Simulation summary

Calculations on rhombohedral GeMg₂O₆Ti in R3, no. 146 (-2% biaxial strain in the (0001) plane) with rigid-ion Morse (force field) yield an atomic volume of 10.0 Å3/atom. Calculations on tetragonal ordered Sc₀.₅Ga₀.₅N in I4₁/amd, no. 141 with GGA-PBEsol yield an atomic volume of 10.4 Å3/atom. With GGA-PBE, we obtain for monoclinic AlCoNb₂S₂ in Pm, no. 6 an atomic volume of 15.3 Å3/atom. Calculations on monoclinic Ge₂S₅Sb₂ in Cm, no. 8 with GGA-PBEsol yield an atomic volume of 22.4 Å3/atom. Calculations on trigonal AlC₆Ta₅ in P3̄m1, no. 164 with GGA-PBEsol yield an atomic volume of 10.8 Å3/atom. Calculations on Mn2Ag3Ni3 in P-4m2 with LDA yield an atomic volume of 12.9 Å3/atom. Calculations on Fe2Co4InAl in R-3m with GGA-PBE yield an atomic volume of 12.5 Å3/atom. Calculations on monoclinic ordered CdSe₀.₂₅Te₀.₇₅ in Cm, no. 8 (-1.2% biaxial strain in the (100) plane) with r²SCAN yield an atomic volume of 33.1 Å3/atom. With PET-OMat-S (machine-learned potential), we obtain for orthorhombic Nb₂O₈SiZr in Pmm2, no. 25 an atomic volume of 10.9 Å3/atom. Calculations on orthorhombic Ag₉AuIn₂ in Cmmm, no. 65 (-0.8% uniaxial strain along [100]) with r²SCAN yield an atomic volume of 18.0 Å3/atom. With MACE-MPA-0 (machine-learned potential), we obtain for rhombohedral Ca₂MgO₅Zn₂ in R3m, no. 160 an atomic volume of 14.7 Å3/atom. With PET-OMat-S (machine-learned potential), we obtain for B2 MgAu in Pm-3m (-3% biaxial strain in the (111) plane) an atomic volume of 17.4 Å3/atom. Experiment gives unstrained MgAu (Pm-3m) a volume of 17.48 Å³/atom (diffraction). Calculations on monoclinic AsCd₂PTe₆ in Cm, no. 8 (-1.5% uniaxial strain along [010]) with PBE+D3(BJ) yield an atomic volume of 30.3 Å3/atom. Calculations on zinc-blende HgSe in F-43m with PET-MAD-S 1.6 (machine-learned potential) yield an atomic volume of 29.8 Å3/atom. In the lab, it shows a volume of 28.15 Å³/atom (diffraction). With SevenNet-0 (machine-learned potential), we obtain for SiC in R-3m an atomic volume of 10.7 Å3/atom. In the lab, SiC (R3m) shows a volume of 10.36 Å³/atom (diffraction). With PET-OMat-S (machine-learned potential), we obtain for cubic C₃Si₅ in P4̄3m, no. 215 (+3% biaxial strain in the (001) plane) an atomic volume of 13.2 Å3/atom. Calculations on orthorhombic Cr₂Ga₆Hf₃ in Pmmn, no. 59 with GGA-PBE yield an atomic volume of 16.3 Å3/atom. Calculations on orthorhombic C₂O₆Sn in C222, no. 21 with SevenNet-0 (machine-learned potential) yield an atomic volume of 11.1 Å3/atom. Calculations on trigonal Cr₂CuK₃O₈ in P3̄m1, no. 164 with PET-OMat-S+D3(BJ) (machine-learned potential) yield an atomic volume of 14.6 Å3/atom. Calculations on orthorhombic GeHfO₃ in Amm2, no. 38 with PET-OMAD-S (machine-learned potential) yield an atomic volume of 13.6 Å3/atom. With GGA-PBE, we obtain for tetragonal AlCo₂Nb in P4/mmm, no. 123 an atomic volume of 12.8 Å3/atom. Calculations on tetragonal ClCu₂N in P4₂, no. 77 with GGA-PBE yield an atomic volume of 16.9 Å3/atom. Calculations on tetragonal ordered Mg₀.₅Zn₀.₅O in I4̄2d, no. 122 (-1% biaxial strain in the (100) plane) with PBE+D3 yield an atomic volume of 12.1 Å3/atom. With GGA-PBE, we obtain for antifluorite sodium selenide (+1% uniaxial strain along [001]) an atomic volume of 26.8 Å3/atom. As measured, unstrained Na2Se (Fm-3m) has a volume of 26.31 Å³/atom (diffraction).